Calculated properties

r2SCAN+D3(BJ)-ATM run on InSb3STe3Se2 (space group Cm) finished: atomic volume = 29.9 Å³ per atom
DFT-PBEsol run on CGeSi₆ (space group R3m) finished: E_form = 0.20 eV/atom
DFT-PBEsol run on Cd₂SnSiN₄ (space group I-4) (remark: doubtful) finished: mean electronic dielectric constant ε_∞ = 7.135, static refractive index n(0) averaged over directions = 2.671
DFT (LDA) run on TiSTe (space group P-3m1) finished: atomic volume = 20.6 Å³ per atom
DFT-r2SCAN run on TaCo₂P₂ (space group P-3m1) finished: minimum optical phonon frequency ω_min at the Γ point (imaginary modes negative) = 143.7 cm^-1
DFT-HSE06 run on SrNbNO2 (space group P4mm) finished: computed minimum direct band gap = 3.346 eV; vs experimental value: SrNbNO2 (alloy, I4/mcm): band gap = 1.9 eV (optical absorption edge)
DFT-PBEsol run on Hf₄N (space group Cmmm), fixed Ti₄N cell finished: minimum optical phonon frequency ω_min at the Γ point (imaginary modes negative) = -45.33 cm^-1
DFT-PBEsol run on Rb3GaP2O8 (space group C2/m) finished: atomic volume = 14.1 Å³ per atom
DFT-PBEsol run on CaHfSb (space group P4/nmm) finished: atomic volume = 25.4 Å³ per atom
DFT-PBEsol run on Hf₂Ti₂Al₃ (space group P6/mmm) finished: E_form = -0.42 eV/atom
DFT-PBEsol run on Y2MnRe3Al4C2 (space group Fmmm) finished: minimum optical phonon frequency ω_min at the Γ point (imaginary modes negative) = 67.41 cm^-1
DFT-r2SCAN run on In3AlAs2Sb2 (space group P3m1), +1% uniaxial strain along [0001] finished: length of lattice vector a = 4.380 Å, unit-cell edge length c = 14.66 Å, density ρ = 5.214 g/cm^3, average nearest-neighbor distance ⟨d_NN⟩ = 2.654 Å, minimum first-shell coordination distance d_min of Sb = 2.766 Å, maximum first-shell Sb–neighbour separation r_max = 2.849 Å
DFT-r2SCAN run on Li₆TePo₂ (space group Immm) (remark: doubtful) finished: electron effective mass = 0.35 m₀
DFT-r2SCAN run on LaScSbTe (space group R3m) finished: (ρλ)_ab = 21.61 10⁻¹⁶ Ω m², product of resistivity and electron mean free path along the c direction = 18.62 10⁻¹⁶ Ω m²
PET-OMat-S (machine-learned potential) run on MgSc₂In (space group P4/mmm) finished: bulk modulus = 59 GPa
DFT (LDA) run on CuGaGe (space group F-43m) finished: atomic volume = 15.7 Å³ per atom
DFT-PBEsol run on CdBeSSe (space group Pmn2₁) finished: mean electronic dielectric constant ε_∞ = 6.327, static refractive index n(0) averaged over directions = 2.515
DFT-HSE06 run on Tl₃TeBr (space group C2/m), -3% (100) biaxial strain finished: computed minimum direct band gap = 1.468 eV, total energy per atom referenced to zero strain = 4.789 meV per atom, average in-plane normal stress (+ tensile, − compressive) = -0.697 GPa
DFT-PBEsol run on In₃AlSb₄ (space group R3m) (remark: without LO-TO splitting) finished: maximum zone-center phonon frequency (no LO-TO splitting) = 305 cm^-1
DFT (LDA) run on CrMoNi₈ (space group P4/m) finished: electronic density of states near the Fermi level (within about 0.4 eV) = 1.232 states/eV per atom
HSE12+SOC run on Ca₂Hg₂SiGe (space group P-6m2) finished: atomic volume = 23.9 Å³ per atom
PET-OMAD-S (machine-learned potential) run on Tl₂Ga₂AlAs₅ (space group R3m) finished: bulk modulus = 55 GPa
DFT-r2SCAN run on wurtzite zinc monoselenide, ε = +3% along [1-100], all other strain components zero finished: average nearest-neighbor distance ⟨d_NN⟩ = 2.472 Å, minimum first-shell coordination distance d_min of Se = 2.472 Å, maximum first-shell Se–neighbour separation r_max = 2.495 Å
DFT (LDA) run on InGaAl₂P₄ (space group I-4) (remark: doubtful: it includes the strain energy of another functional's geometry) finished: E_form = -0.45 eV/atom
r2SCAN0 run on Zn₃SSe₂ (space group I-4m2) finished: computed minimum direct band gap = 3.634 eV
DFT-PBEsol run on Au₂In₅Sn₃ (space group P1) finished: Θ_D (elastic) = 151.7 K
PET-OMat-S (machine-learned potential) run on Sr3Al2As3P (space group C2), +2.4% uniaxial strain along [100] finished: total energy per atom referenced to zero strain = 3.221 meV per atom, uniaxial stress σ (positive in tension) = 1.567 GPa
GAM run on Ti₃VRh₂Pt₂ (space group Fmmm) (remark: not the ground state; doubtful) finished: atomic volume = 15.0 Å³ per atom
DFT-r2SCAN run on Ca₆ZrSe₈ (space group Fm-3m), +2.4% (111) biaxial strain (remark: without LO-TO splitting) finished: maximum zone-center phonon frequency (no LO-TO splitting) = 255 cm^-1
DFT-PBEsol run on WMoRuCo (space group Pmm2) finished: electronic density of states near the Fermi level (within about 0.2 eV) = 1.038 states/eV per atom, avg. Fermi velocity v_F = 3.580 10⁵ m/s, isotropic shear modulus μ (Hill approximation) = 112.5 GPa, isotropic Young's modulus in the Voigt–Reuss–Hill (VRH) scheme = 300.2 GPa, unscreened plasma energy averaged over polarisation directions = 5.909 eV, bulk resistivity × MFP, directional mean = 6.582 10⁻¹⁶ Ω m²
DFT-PBEsol run on NaLiCd2I6 (space group Cm) finished: isotropic shear modulus μ (Hill approximation) = 5.00 GPa, isotropic Young's modulus in the Voigt–Reuss–Hill (VRH) scheme = 13.39 GPa, polycrystalline Poisson's ratio ν (Hill average) = 0.340, longitudinal acoustic velocity (polycrystalline average) = 2.119 km/s, aggregate shear-wave velocity V_S = 1.043 km/s
DFT-HSE06 run on calcium magnesium silicide (space group P4/nmm) finished: computed energy gap = 0.47 eV; vs experimental value: CaMgSi (Pnma): band gap = 0.26 eV (photoemission)